Computed values

potassium sodium zinc fluoride K₂NaZnF₆ (Fm-3m, No. 225)
functional: DFT-LDA
V/N: 13.2 Å^3/atom

Cu3N (Pm-3m), F substituting for N, 1 in 8
functional: HSE06 hybrid DFT
calculated maximum bandgap in the neighbourhood of the Fermi energy: 1.125 eV
calculated energy gap between occupied and unoccupied states: 1.125 eV
lab value: undoped Cu3N (Pm-3m): band gap 1.75 eV

Ni-Au-Zn compound NiAu₂Zn₃ (P4/mmm, No. 123)
functional: PET-OMat-S (machine-learned potential)
formation enthalpy: -0.22 eV atom⁻¹

3R beta-CuCNS (R3m)
functional: HISS
calculated maximum bandgap in the neighbourhood of the Fermi energy: 4.060 eV
calculated energy gap between occupied and unoccupied states: 4.060 eV
lab value: band gap 3.6 eV (beta, hexagonal (rhombohedral), powder, UV-visible absorption)

2H-barium nickelate (P6₃/mmc, No. 194)
functional: LDA+U
bulk modulus: 110 GPa

Ag-Zn-Sn compound Ag₆Zn₆Sn (C2/m, No. 12), Ga_Zn (site 1 of 2), 1 in 12
functional: r2SCAN+SOC
remark: doubtful: it includes the strain energy of another functional's geometry
energy of substitution: 0.00 eV

LuB₂C (Pbam, No. 55), (100) surface plane, 13.3 Å film
functional: r2SCAN meta-GGA
mean NN distance: 1.803 angstrom
distance between the top and bottom atomic planes of the slab: 12.35 angstrom
separation of the closest pair of atoms: 1.508 angstrom

MgPbS2 (R-3m), (11-20) surface, 5.8 Å film
functional: r2SCAN meta-GGA
specific surface energy: 0.71 J/m2

Ba₂FeTaO₆ (barium iron tantalate) (P4/mmm, No. 123), Fe_Ba⁰, 30-atom cell, from the pure elements
functional: r2SCAN meta-GGA
remark: not the ground state
formation energy: 5.28 eV

ordered BaS₀.₂₅Se₀.₇₅ (R-3m, No. 166)
functional: DFT (PBEsol)
lowest optical phonon frequency at Γ (imaginary shown as negative): 49.94 cm^-1

MnAu3 (I4/mmm)
functional: PET-OMat-S (machine-learned potential)
lowest optical phonon frequency at Γ (imaginary shown as negative): 71.25 cm^-1

vanadium palladium arsenide VPd₅As (P4/mmm, No. 123), Sn_As, 1 in 4
functional: MACE-MPA-0 (machine-learned potential)
energy of substitution: 0.04 eV

barium copper oxide Ba₂Cu₂O₃ (C2/m, No. 12), (100) surface plane, 12.9 Å film
functional: SG4
specific surface energy: 0.47 J/m2

LaRuSi2 (P21/m), Au substituting for Ru, 1 in 8
functional: MACE-MPA-0 (machine-learned potential)
energy of substitution: 1.10 eV

ordered YSc₀.₇₅In₀.₂₅N₂ (R3m, No. 160), V_N⁰ (site 5 of 8), 48-atom cell, from the pure elements
functional: TM
remark: doubtful: it includes the strain energy of another functional's geometry
formation energy: 3.40 eV

Ta-Zn compound Ta₈Zn, (110)-oriented slab, about 14 Å thick, with Ti for the outermost Ta
functional: r2SCAN meta-GGA
mean density of states in a window of roughly ±0.2 eV centred on E_F: 0.943 states/eV per atom
spin polarization near the Fermi level: -6.06 %
largest on-site spin moment: 1.154 μB